We ran DFT (r2SCAN) on YNiIn [Pnma] and found that its electronic DOS in a window of about ±0.4 eV centered on the Fermi energy is 0.596 states/eV per atom and its E − E(P-62m) is 18.95 meV atom⁻¹.

We ran DFT (PBEsol) on Ti4NbGa3 [I4/mmm] and found that its electronic DOS in a window of about ±0.2 eV centered on the Fermi energy is 0.477 states/eV per atom.

We ran DFT (r2SCAN) on VRe7 [P4/mmm] (using the VW7 cell parameters) and found that its electronic DOS in a window of about ±0.2 eV centered on the Fermi energy is 0.866 states/eV per atom, its Hill shear modulus is 119.7 GPa, its isotropic Young's modulus in the Voigt–Reuss–Hill (VRH) scheme is 312.6 GPa, its elastic modulus C11 is 436.2 GPa, its elastic modulus C12 is 151.7 GPa and its elastic modulus C13 is 213.2 GPa.

When Ge2O3H2 [R-3] is calculated with r2SCAN+D3(BJ), the threshold energy for strong absorption (10 per micrometer) is 5.650 eV, the reflectance R at λ = 589 nm is 7.242 %, the refractive index at 589 nm is 1.736, the optical extinction coefficient at a wavelength of 589 nm is 0.000, the refractive index at 193 nm is 2.152 and the optical extinction coefficient at a wavelength of 193 nm is 0.471.

We ran TM on Mg2MnSe3 [Imm2] (moments aligned in the same direction) and found that its largest atomic spin magnetic moment is 4.305 Bohr magnetons.

When TaMnPd6 [P4/mmm] is calculated with PBEsol+SOC, the electronic DOS in a window of about ±0.2 eV centered on the Fermi energy is 0.338 states/eV per atom, the largest atomic spin magnetic moment is 3.942 Bohr magnetons and the largest orbital moment magnitude on any atom is 0.018 Bohr magnetons.

We ran DFT (PBEsol) on Sc5P4Se [Immm] (using the Sc5As4Se cell parameters) and found that its electronic DOS in a window of about ±0.2 eV centered on the Fermi energy is 0.197 states/eV per atom.

When Bi2TeO6 [Aea2] (biaxially strained by +1.5% in the (001) plane, cell otherwise fixed) is calculated with DFT (r2SCAN), the average nearest-neighbour interatomic distance is 2.048 Å, the min. O–1NN distance is 1.877 Å and the longest O–neighbour distance in the first coordination sphere is 2.455 Å.

When SrY2S3 [P-3m1] (initially P-3m1, polymorph 2) is calculated with rSCAN, the electronic DOS in a window of about ±0.2 eV centered on the Fermi energy is 0.320 states/eV per atom.

We ran DFT (r2SCAN) on TiFePd2 [I4/mmm] (remark: doubtful) and found that its formation energy is -0.4 eV atom⁻¹.

We ran r2SCAN+D3(BJ) on CH3N3O2Se [P-1] (using the CH3N3O2S cell parameters) (remark: doubtful) and found that its conduction-band effective mass is 3.62 m0.

We ran DFT (PBEsol) on CuNi [Pmma] and found that its elastic-constant Debye temperature TD is 417.4 K.

When Ba2PbAsBi [Cmc21] is calculated with DFT (r2SCAN), the ρ_calc is 6.497 g/cm³, the average nearest-neighbour interatomic distance is 3.120 Å, the unit-cell parameter a is 4.766 Å, the b is 20.55 Å, the unit cell dimension c is 7.992 Å and the mean bond length between the Pb site and its 2 nearest neighbours is 2.932 Å.

We ran rVV10 on CaY3Al8 [R3m] (-3% biaxial strain in the (0001) plane) and found that its electronic DOS in a window of about ±0.4 eV centered on the Fermi energy is 0.535 states/eV per atom.

When Ti2Ga [Cmcm] (+1.5% [001]/[100] shear strain) is calculated with DFT (r2SCAN), the average nearest-neighbour interatomic distance is 2.724 Å, the min. Ti–1NN distance is 2.705 Å and the longest Ti–neighbour distance in the first coordination sphere is 3.034 Å.

When Na2H4GaO4Cl [P4/nmm] is calculated with hybrid DFT (HSE06), the calculated lowest direct bandgap is 6.121 eV.

When CmPd3 [Pm-3m] is calculated with rVV10, the net spin moment is 0.0 μ_B/atom.

We ran mBEEF on C8H18N2Te4 [C2/m] (remark: doubtful: it includes the strain energy of another functional's geometry) and found that its formation energy is 0.0 eV atom⁻¹.

When Ca2CoZnO6 [C2/m] is calculated with DFT (r2SCAN), the electronic DOS in a window of about ±0.2 eV centered on the Fermi energy is 0.458 states/eV per atom, the spin polarization near EF is -96.64 % and the largest atomic spin magnetic moment is 1.699 Bohr magnetons.

When CrPt5 [Pm] (uniaxial strain ε = +2.4% along [010]) is calculated with DFT (PBEsol), the net spin moment is 0.0 μ_B/atom.

We ran r2SCAN+rVV10 on Ca2Co3Au [R-3m] and found that its elastic modulus C13 is 44.99 GPa, its elastic modulus C33 is 142.4 GPa, its elastic modulus C44 is 35.34 GPa, its largest atomic spin magnetic moment is 1.680 Bohr magnetons, its orbital magnetic moment of the most magnetic element is 0.071 Bohr magnetons and its Poisson's ratio (Voigt–Reuss–Hill average) is 0.286.

When La2Ir3CuZn4 [P-4m2] is calculated with PET-OMat-S (machine-learned potential) (remark: without LO-TO splitting), the ω_max(Γ) is 225 1/cm.

When SnBi4S7 [Cm] is calculated with DFT (LDA), the directionally averaged hole effective mass (harmonic mean) is 0.439 m0.

We ran MACE-MPA-0+D3(BJ) (machine-learned potential) on CaLa2O4 [Fd-3m] and found that its volume is 19 Å³ per atom.

We ran DFT (PBEsol) on Ta3Ga4 [Immm] and found that its volume is 16 Å³ per atom.

When SiC [P-4m2] is calculated with LAK, the volume is 11 Å³ per atom. In the lab, SiC (51-layer polytype, R3m) shows a volume of 10.34 Å³/atom (diffraction).

When TaMnSe5 [P21/m] (uniaxial strain ε = -0.75% along [010]) is calculated with rVV10 (remark: not the ground state), the volume is 22 Å³ per atom.

When Ti2Ge [I4/mcm] is calculated with SCAN, the electronic DOS in a window of about ±0.2 eV centered on the Fermi energy is 0.473 states/eV per atom.

When BaMgAg2Nb2O8 [P-3] is calculated with LAK (remark: doubtful), the directionally averaged hole effective mass (harmonic mean) is 3.083 m0.

We ran DFT (r2SCAN) on YSc2Ge4 [Immm] and found that its volume is 20 Å³ per atom.

When Ca3Nb2O8 [R-3m] is calculated with hybrid DFT (HSE06), the ρ_calc is 3.816 g/cm³, the average nearest-neighbour interatomic distance is 1.938 Å, the unit-cell parameter a is 5.920 Å, the unit cell dimension c is 18.67 Å and the mean distance between the Ca site and its first-shell neighbors is 2.372 Å. As measured, Ca3Nb2O8 (phase not stated) has a density of 4.23 g/cm³.

We ran MACE-MPA-0 (machine-learned potential) on Fe3Co3Pt2 [P4mm] and found that its formation energy is -0.1 eV atom⁻¹.